[r²SCAN] MgPdAl (Imma), (211) surface: work function = 4.2 eV
[r²SCAN+rVV10] InSbSe (P21/m): computed band gap = 0.9 eV
[r²SCAN] D019 WIr3 (P63/mmc), (0001) surface: work function = 5.4 eV
[r²SCAN] Hf5Ge3 (I4/mcm): net moment = 0.0 μB/atom
[r²SCAN] AlMnDy (Imma): bulk modulus = 71 GPa
[a search for surface states (r²SCAN)] Al2GaN3 (Cm) (remark: may differ on a face or cut of like energy): computed reach of empty surface states into the gap = 0.73 eV, computed reach of filled surface states into the gap = 0.37 eV, computed part of the gap that surface states fill = 1.10 eV
[r²SCAN] titanium monoxide (TiO) (P-62m), (10-11) slab: surface energy = 1.7 J/m2
[r²SCAN] ordered V3Ge0.5Si0.5 (Pm-3), no spin: density = 6.48 g/cm³, cohesive energy = 5.02 eV/atom, states at Fermi level = 1.697 per eV per atom
[r²SCAN+rVV10] Ge7WTe16 (I-4): density = 5.66 g/cm³, energy above competing phases = 96 meV/atom, cohesive energy = 3.16 eV/atom
[r²SCAN] Mg2CdTe3 (Cmc21): density = 4.40 g/cm³, energy above competing phases = 2 meV/atom, cohesive energy = 2.78 eV/atom
[HSE06] orthorhombic gadolinium scandate: computed least direct gap = 6.20 eV
[r²SCAN] Zr5Co4Ni (Cmcm), (010) surface: adsorption energy of whole H2O in r2SCAN = -0.89 eV
[r²SCAN] antifluorite sodium oxide: net moment = 0.0 μB/atom
[the study of doping limits (r²SCAN+rVV10, against HSE06's band edges)] Ba6ZrS8 (Fm-3m): n-type doping limit below the conduction-band bottom = 0.171 eV, p-type doping limit above the valence-band top = 1.05 eV
[r²SCAN0] FeBe31O32 (Fmm2): density = 3.08 g/cm³, energy above competing phases = 39 meV/atom
[the study of doping limits (r²SCAN, against HSE06's band edges)] In2SeS2 (P6_1): p-type doping limit above the valence-band top = 0.81 eV, n-type doping limit below the conduction-band bottom = -0.22 eV, lower doping limit = -0.22 eV
[r²SCAN] gamma''-NbNi3 (I4/mmm), (001) surface, no spin: surface energy = 2.6 J/m2
[r²SCAN+U+rVV10] V4Ag3O12 (012) (P1): surface energy = 0.5 J/m2
[r²SCAN] Au4Hf (Pnma): bulk modulus = 163 GPa
[r²SCAN+rVV10] Sn2Pd3Li2 (R3m): bulk modulus = 97 GPa
[RPA, on RPBE's structures] Ti2Si (P-62m), (0001) surface: adsorption energy of CO in the RPA = -2.50 eV
[r²SCAN, with faces that a learned potential relaxed and DFT didn't] Pt8Ti (I4/mmm): formation energy of a 5 nm particle, from slabs that a learned potential relaxed and DFT didn't = -0.190 eV per atom
[r²SCAN+rVV10] Pb2HfF8 (C2/m), (100) surface: surface energy = 0.3 J/m2
[HSE06] Pb7Bi4Se13 (C2/m): computed least direct gap = 1.04 eV, computed band gap with spin-orbit coupling = 0.41 eV; vs experiment: optical gap = 0.23 eV (at an unstated temperature, by diffuse reflectance), band gap = 0.29 eV (monoclinic)